Calculated properties

PBEsol predicts that tetragonal SrAu2P2 (space group I4/mmm) has a density of states within about 0.2 eV of the Fermi level of 0.299 states/eV per atom.

r2SCAN predicts that monoclinic Sc2TaNbO8 (space group P2) has a volume of 11.7 Å³ per atom.

PBEsol predicts that cubic PtFe15 (space group Pm-3m) (-1% uniaxial strain parallel to [001]) has a density of 9.499 g/cm³, a mean distance to the nearest neighbour of 2.419 Å, a shortest distance from Pt to its first shell of neighbours of 2.505 Å, a longest distance from Pt to its first shell of neighbours of 2.839 Å and a mean transverse strain of 0.354 %.

In the lab, unstrained Ag6GeSO8 (I41/amd) shows a volume of 14.42 Å³/atom (diffraction). PBEsol predicts that Ag6GeSO8 (space group I41/amd) (-1% biaxial strain in the (001) plane) has a volume of 13.4 Å³ per atom.

PBEsol predicts that orthorhombic Ti4Ga3Al (space group Pmm2) (lattice parameters set to Zr4Ga3Al values) has a calculated band gap of 0.00 eV.

PET-OMAD-S (machine-learned potential) predicts that tetragonal Ba2CdN2 (space group I4/mmm) has a volume of 23.5 Å³ per atom.

r2SCAN+SOC gives monoclinic Y3AsS (space group P2_1/m) (lattice parameters set to Sc3AsS values) a density of states within about 0.2 eV of the Fermi level of 0.654 states/eV per atom.

r2SCAN+rVV10 predicts that monoclinic C6Cl4S6Ru2 (space group C2/m) (external pressure of 2 GPa) has a calculated band gap of 1.97 eV.

LDA predicts that trigonal MgHg5S2Te4 (space group P3m1) (+2.4% equibiaxial strain in (0001)) has an energy relative to the unstrained cell of 8.471 meV/atom and a mean in-plane stress, positive in tension of 1.872 GPa.

PBEsol predicts that Ti4RuAu (space group P4/mmm) has a formation energy of -0.44 eV per atom.

PBEsol gives tetragonal In4PSb3 (space group I-42m) an elastic constant C44 of 29.84 GPa, a Poisson's ratio (Hill average) of 0.294, a Vickers hardness (empirical estimate) of 3.435 GPa, a longitudinal speed of sound in a polycrystal of 3.752 km/s, a transverse speed of sound in a polycrystal of 2.027 km/s and an elastic Debye temperature of 212.0 K.

PBEsol gives cubic TaNbNiAl (space group F-43m) (lattice parameters set to TaMoNiAl values) an elastic constant C44 of 38.98 GPa, a largest spin moment on one atom of 0.000 μB, a Poisson's ratio (Hill average) of 0.420, a longitudinal speed of sound in a polycrystal of 4.910 km/s, a transverse speed of sound in a polycrystal of 1.819 km/s and an elastic Debye temperature of 252.3 K.